ZrCo3B2 (space group P6/mmm) (+2% uniaxial strain along [11-20], other dimensions held) was studied in GGA-PBEsol, where its lowest Γ-point phonon frequency excluding acoustic modes (imaginary reported as negative) equals 147.9 cm⁻¹.
Within revPBE, Cu1 Ga1 Se1 Te1 (space group I212121, orthorhombic) (remark: doubtful: the gap is so narrow that the bands may be crossed or inverted) is found to have a calculated bandgap energy of 0.02 eV. When Cu1 Ga1 Se1 Te1 (I-42d) is measured, the band gap is 1.4 eV (film, optical transmittance and reflectance).
Within r²SCAN, Cd1 O3 Sn1 (space group C2/m, monoclinic) (-1.2% uniaxial strain parallel to [010]) (remark: doubtful) is found to have a hole effective mass (harmonic mean over directions) of 1.470 m_e.
Within DFT-LDA, NiAs-type MoN (space group P63/mmc) (+2% uniaxial strain along [1-100], other dimensions held) is found to have a DOS within ~0.2 eV of E_F of 0.467 states/eV per atom, a mean magnitude of the group velocity on the Fermi surface of 6.893 10⁵ m/s and a uniaxial stress (tension positive) of 12.14 GPa.
Ag1 F3 Li2 (space group C2/m, monoclinic) was studied in BLYP (remark: doubtful: it relaxed to a cell whose proportions differ from the given one's by over 8%), where its E_form equals -2.55 eV per atom.
Within rev-vdW-DF2, Nb1 Se3 Te1 W1 (space group P3m1, trigonal) (+1% (0001) biaxial strain) is found to have a calculated bandgap energy of 0.00 eV.
Within GGA-PBEsol, SiC (space group P63/mmc) is found to have an average volume per atom of 8.3 Å³/atom. Experimentally, SiC (R3m) has a volume of 10.36 Å³/atom (diffraction).
Within GGA-PBE, Sr2TiZrO6 (space group I4/m) (remark: doubtful) is found to have a hole effective mass (harmonic mean over directions) of 2.060 m_e.
Within GGA-PBE, orthorhombic BaI2 (space group Pnma, orthorhombic) (+1.5% uniaxial strain parallel to [100]) is found to have an average volume per atom of 44.2 Å³/atom. Experimentally, unstrained BaI2 (Pnma) has a volume of 42.18 Å³/atom (diffraction).
C3 Ta2 Zr1 (space group Immm, orthorhombic) was studied in r²SCAN, where its E_form equals -0.87 eV per atom.
Mg6 S7 Zn1 (space group R-3m, rhombohedral) (+1% uniaxial strain parallel to [0001]) was studied in GGA-PBEsol, where its calculated bandgap energy equals 1.79 eV.
Ba1 O6 Pb1 Ti2 (space group P4mm, tetragonal) was studied in GGA-PBEsol, where its lowest Γ-point phonon frequency excluding acoustic modes (imaginary reported as negative) equals -91.80 cm⁻¹, its ε_∞ (isotropic average) equals 7.009, its long-wavelength index of refraction (isotropic average) equals 2.647 and its birefringence (n_e − n_o) equals -0.139.
Within GGA-PBE, Ag2 Ba1 Se2 (space group I4/mmm, tetragonal) is found to have a unit cell dimension a of 4.244 Å, a lattice parameter c of 14.16 Å, a density of 6.656 g cm⁻³, a mean NN distance of 2.927 Å, a smallest first-neighbour distance of selenium of 2.794 Å and a longest center-to-vertex distance in the Se coordination polyhedron of 2.794 Å.
Within MACE-MPA-0 (machine-learned potential), Hf3 O8 Ti1 (space group P2/m, monoclinic) (+1% (100) biaxial strain) is found to have an average volume per atom of 12.3 Å³/atom.
Within GW (G₀W₀@PBE), As1 Mg3 P1 (space group Pmm2, orthorhombic) (+1.5% (010) biaxial strain) is found to have a calculated min. direct gap of 1.996 eV.
tetradymite-type Sb2SeTe2 (+2% (0001) biaxial strain, out-of-plane dimension fixed) was studied in PBE+D3(BJ) (remark: without LO-TO splitting), where its highest optical phonon frequency at Γ equals 173 cm⁻¹. When unstrained Sb2SeTe2 (rhombohedral tetradymite-type, R-3m) is measured, the highest zone-centre phonon is 168 cm⁻¹ (300 K, polarised micro-Raman).
Within PW91, LiMnPO4 (space group R-3) (remark: not the ground state) is found to have an average volume per atom of 12.2 Å³/atom. In the lab, LiMnPO4 (Pnma) shows a volume of 10.81 Å³/atom (diffraction).
CuAu-I ordered InGaAs2 (space group P-4m2, tetragonal) was studied in GGA-PBE, where its K_0 equals 54 GPa.
Within GGA-PBE, Al1 As4 Ga3 (space group Pmm2, orthorhombic) (-1% (100) biaxial strain) is found to have a hole effective mass (harmonic mean over directions) of 0.099 m_e, a strain energy E_s of 2.138 meV atom⁻¹ and a mean in-plane normal stress in the tension-positive convention of -1.419 GPa.
Pt3In3Sn2 (space group Pmm2) (+1% biaxial strain in the (100) plane) was studied in GGA-PBE (remark: doubtful: the k-mesh, or the interpolation on it, may be too coarse), where its unit cell dimension a equals 3.001 Å, its lattice constant b equals 8.711 Å, its lattice parameter c equals 7.160 Å, its density equals 10.36 g cm⁻³, its mean NN distance equals 2.802 Å and its smallest first-neighbour distance of indium equals 2.789 Å.
Within rev-vdW-DF2, a freestanding sheet of Pt1 Te1 is found to have a vacuum work function of 4.70 eV.
Within r2SCAN+D4, a sheet of InGaSSe (remark: doubtful) is found to have a valence band maximum below the vacuum level of 6.05 eV.
Within GW (G₀W₀@PBE), Al1 Ga3 N4 (space group Pm, monoclinic) is found to have a calculated bandgap energy of 3.41 eV. In the lab, Al0.25Ga0.75N (alloy) shows an optical gap of 4.2 eV (film, nanostructure, 10 K, approximate absorption edge, waveguide layer in GaN quantum dot heterostructure, photoluminescence excitation).
Hg1 Pb1 Te3 Zn1 (space group P3m1, trigonal) was studied in HSE, where its calculated bandgap energy equals 1.09 eV.
Within PBE+D3(BJ), Re1 Se8 W3 (space group P-6m2, hexagonal) (-0.8% uniaxial strain parallel to [11-20]) is found to have an average volume per atom of 19.6 Å³/atom.
rock-salt PbSe was studied in r²SCAN, where its Hill-averaged Poisson ratio equals 0.260, its v_L (polycrystal) equals 3.363 km/s, its transverse sound velocity v_t of the polycrystalline aggregate equals 1.915 km/s and its Debye characteristic temperature from elastic data equals 205.2 K. In experiments on it, the Poisson's ratio is 0.29 (300 K, ultrasonic pulse-echo), the longitudinal speed of sound is 3220 m/s (NaCl type), the transverse speed of sound is 1750 m/s (300 K, ultrasonic pulse-echo) and the Debye temperature is 138 K (cubic, single crystal).
Within GGA-PBE, Au1 Ni1 Sb1 Sn1 (space group P3m1, trigonal) is found to have a density of 10.04 g cm⁻³, a mean NN distance of 2.670 Å, a unit cell dimension a of 4.183 Å, a lattice parameter c of 5.416 Å and a ⟨d_NN⟩ (Sb site, 6-fold coordination) of 2.778 Å.
Within HSE06@PBE, cubic perovskite CaHfO3 is found to have a calculated bandgap energy of 5.37 eV.
Within RPBE+SOC, TiSi3C4 (space group P3m1) is found to have an electron effective mass of 0.99 m_e.
Al1 In5 P6 (space group Pm, monoclinic) (-1% (001) biaxial strain) was studied in GGA-PBE, where its electron effective mass equals 0.07 m_e.
Within GGA-PBE, Fe3 Sb1 (space group Pm-3m, cubic) is found to have an average volume per atom of 14.1 Å³/atom.
Within PET-OMat-S (machine-learned potential), emplectite CuBiS2 (+2.4% (001) biaxial strain) is found to have an average volume per atom of 22.8 Å³/atom. As measured, unstrained CuBiS2 (Pnma) has a volume of 21.81 Å³/atom (diffraction).